First-principles data

At the MACE-MPA-0 (machine-learned potential) level, Zr2VN3 (Immm) shows a volume of 11 Å³/atom.
When unstrained InP (F-43m) is measured, the volume is 25.41 Å³/atom (diffraction). According to GFN1-xTB (tight binding), indium phosphide (-1% (110) biaxial strain) has a volume of 26 Å³/atom.
According to r2SCAN+D3(BJ), InGaSSe (P63mc) has a volume of 25 Å³/atom.
At the r2SCAN level, PbCoCu<sub>2</sub>O<sub>4</sub> (#123) shows a volume of 13 Å³/atom.
According to HSE06, Sc3CoCu2 (P2/m) has a volume of 17 Å³/atom.
At the OFR2 level, In<sub>2</sub>Ga<sub>2</sub>Sb<sub>3</sub>As (#156) shows a volume of 30 Å³/atom.
At the PBEsol level, HfTi3Ge2 (I4mm) shows a volume of 17 Å³/atom.
At the PBEsol level, Ni3RhSi8 (Pm-3m) shows a volume of 13 Å³/atom.
At the PBEsol level, CaAgI<sub>2</sub>Br (#5) shows a volume of 32 Å³/atom.
As measured, TaIr (Pmma) has a volume of 15.47 Å³/atom (diffraction). According to rev-vdW-DF2, TaIr (Pnma) has a volume of 16 Å³/atom.
According to r2SCAN, VMoP2 (P-3m1) has a volume of 14 Å³/atom.
At the GFN1-xTB (tight binding) level, 2H-Si<sub>0.5</sub>Ge<sub>0.5</sub> shows a volume of 23 Å³/atom.
At the SevenNet-0 (machine-learned potential) level, TaMnIrTl (#216) shows a volume of 17 Å³/atom.
According to GFN1-xTB (tight binding), ordered Sn<sub>0.5</sub>Ge<sub>0.2</sub>Si<sub>0.3</sub> (#160) (at 3 GPa) has a volume of 26 Å³/atom.
At the MACE-MPA-0 (machine-learned potential) level, Zr<sub>4</sub>NiCo (#97) shows a volume of 19 Å³/atom.
At the r2SCAN+D3(BJ) level, GeBiTe<sub>3</sub> (#148) shows a volume of 34 Å³/atom.